First-principles data

NaAgZr2F11 [P-1, no. 2] by DFT (r2SCAN) => atomic volume 15.3 Å³/atom [lab value: volume 14.99 Å³/atom (diffraction)]
matlockite-type EuBrF by r2SCAN+U, with Eu²⁺ and U = 5 eV => lowest empty 4f level in r2SCAN+U 12.5 eV, r2SCAN+U energy of the highest occupied 4f state 1.9 eV